Calculated properties

formula; symmetry; case; method; result; experiment
chalcopyrite SnBeAs2; I-42d; In-for-Sn substitution (InSn), 25% In-doped; r²SCAN; "a-axis lattice constant 5.587 Å; unit-cell parameter c 11.37 Å; ⟨d⟩ from the doped site to its 4 NNs 2.624 Å; ΔV_atom/V_atom -0.286 %"; -
Al2In3AsP4; P1; Cd-for-In substitution (CdIn) (site 1 of 3), site fraction 1/9; PBE; "a-axis lattice constant 4.096 Å; cell parameter along the b axis 5.822 Å; unit-cell parameter c 10.87 Å; ⟨d⟩ from the doped site to its 4 NNs 2.572 Å; ΔV_atom/V_atom -0.189 %"; -
lanthanum copper oxytelluride; P4/nmm; -; r²SCAN; "a-axis lattice constant 4.176 Å; unit-cell parameter c 9.375 Å"; a = 4.178 Å (single crystal, 153 K, single-crystal X-ray diffraction)
PtSnS2Se2; P2/m; -; r2SCAN+D3(BJ); "a-axis lattice constant 5.748 Å; cell parameter along the b axis 3.700 Å; unit-cell parameter c 6.362 Å; ρ 6.578 g/cc; mean distance to the closest neighbouring atom 2.468 Å; β (conventional cell) 91.07 deg"; -
InGa3TeSe3; P3m1; Sn substituting for Ga (next to 1 Ga and 3 Se), 1 in 12; PBE+D3(BJ); "a-axis lattice constant 3.952 Å; unit-cell parameter c 16.17 Å; ⟨d⟩ from the doped site to its 4 NNs 2.668 Å; ΔV_atom/V_atom 1.352 %"; -
InAl2N2P; P3m1; -; r²SCAN; "a-axis lattice constant 3.482 Å; unit-cell parameter c 8.703 Å"; -
Zr2W2C3 (zirconium tungsten carbide); R3m; vanadium-for-W substitution (site 1 of 2), site fraction 1/8; PBEsol; "a-axis lattice constant 3.145 Å; unit-cell parameter c 30.36 Å; ⟨d⟩ from the doped site to its 3 NNs 2.041 Å; ΔV_atom/V_atom -0.421 %"; -
GaAlS3 (gallium aluminum sulfide); R3c; -; PBEsol; "a-axis lattice constant 6.074 Å; unit-cell parameter c 16.43 Å; ρ 3.661 g/cc; mean distance to the closest neighbouring atom 2.373 Å; average distance d_avg from Ga to the 6 nearest atoms 2.456 Å"; -
ZrCuSi2 (zirconium copper silicide); P4/nmm; -; r²SCAN; "a-axis lattice constant 3.687 Å; unit-cell parameter c 9.103 Å"; -
InGa3O6 (indium gallium oxide); R3; Ge-for-Ga substitution (GeGa) (site 1 of 3), site fraction 1/12; PBEsol; "a-axis lattice constant 5.159 Å; unit-cell parameter c 13.73 Å; ⟨d⟩ from the doped site to its 6 NNs 1.967 Å; ΔV_atom/V_atom 1.125 %"; -
Pb2SSe; R-3m; -; PBE; "a-axis lattice constant 4.319 Å; unit-cell parameter c 21.16 Å; ρ 7.659 g/cc; mean distance to the closest neighbouring atom 3.035 Å; minimum nearest-neighbour distance 3.016 Å"; -
alpha-tin monoxide; P4/nmm; N-for-O substitution (NO), site fraction 1/16; PBE+D3(BJ); "a-axis lattice constant 3.820 Å; unit-cell parameter c 4.735 Å; ⟨d⟩ from the doped site to its 4 NNs 2.176 Å; ΔV_atom/V_atom -1.036 %"; -